Simulation summary

Formula	Space group	Theory	Volume per atom [Å³ per atom]	lab value
rock salt lanthanum antimonide	-	r²SCAN+rVV10	34.8	volume 34.17 Å³/atom (diffraction)
montebrasite (LiAl(PO₄)(OH))	-	LDA	8.6	volume 8.90 Å³/atom (diffraction)
Bi2ZnB2O7	Pba2	PBE+D3	12.2	volume 12.13 Å³/atom (293 K, diffraction)
YCrO4	I41/amd	r²SCAN+rVV10	13.1	volume 13.17 Å³/atom (diffraction)
A15 niobium-tin	-	rev-vdW-DF2	18.5	volume 18.64 Å³/atom (diffraction)
strontium hafnate	Pnma	r²SCAN+D4	13.6	-
Cs₂ZnGe₃Te₈	P2₁2₁2₁	HSE	39.5	volume 35.86 Å³/atom (293 K, diffraction)
praseodymium arsenide	Fm-3m	BLYP	29.7	volume 26.96 Å³/atom (diffraction)
CsCl-type cesium iodide	Pm-3m	r²SCAN+rVV10	46.7	volume 47.62 Å³/atom (diffraction)
hexavanadium tridecaoxide	C2/m	BEEF-vdW	11.8	volume 11.49 Å³/atom (diffraction)
B20 rhenium monosilicide	-	PBE0	13.4	volume 13.61 Å³/atom (diffraction)
Ba₅(BO₃)₃F	Pnma	vdW-DF3-opt2	15.9	volume 16.12 Å³/atom (293 K, diffraction)
Cs2KMnF6	Fm-3m	PBE+U	19.6	-
Ni3Sn-type LaAl3	P63/mmc	PET-OMATPES (a learned potential that was trained on r²SCAN), at its own relaxed structure and not DFT's	22.5	-
chalcopyrite copper gallium sulfide	-	AM05	18.4	volume 18.75 Å³/atom (diffraction)
gamma-copper(I) bromide	-	r²SCAN+D3	22.1	volume 23.03 Å³/atom (diffraction)